ScHf3N4 (Pm-3m), neutral N vacancy (V_{N}) (next to 4 Hf and 2 Sc), 32-atom cell, chemical potentials of the pure elements by r²SCAN (remark: doubtful) → E_f 4.25 eV
Ga3Al2N3P2 (R3m) by r²SCAN → density of states within about 0.2 eV of the Fermi energy 0.060 states/eV per atom
BaSn5Te6 (C2/m), (010) surface, 20.4 Å film by LDA → E_vac − E_CBM 4.64 eV
(111) Mg3Ga surface (Pm-3m), 10.0 Å slab by HSE06 (remark: doubtful) → density of states within about 0.2 eV of the Fermi energy 0.287 states/eV per atom
(100) UAs2 surface (P4/nmm), 9.8 Å slab by PBEsol → calculated VBM–CBM gap 0.00 eV; vs lab value: bulk UAs2 (P4/nmm): band gap = 0 eV (a metal, no gap)
MoNi8 (I4/mmm), neutral Mo antisite on the Ni site (Mo_{Ni}) (next to 2 Mo and 10 Ni), Mo-rich case, periodic cell with 27 atoms by r²SCAN → E_f 0.63 eV
YZrAs (P4/nmm), Bi substitutional on As (Bi_{As}), 1 of 8 replaced by LDA → density of states within about 0.4 eV of the Fermi energy 0.824 states/eV per atom
GaSiGe2C3N (Pm) by TASK → harmonic mean of the directional hole effective masses 0.536 m₀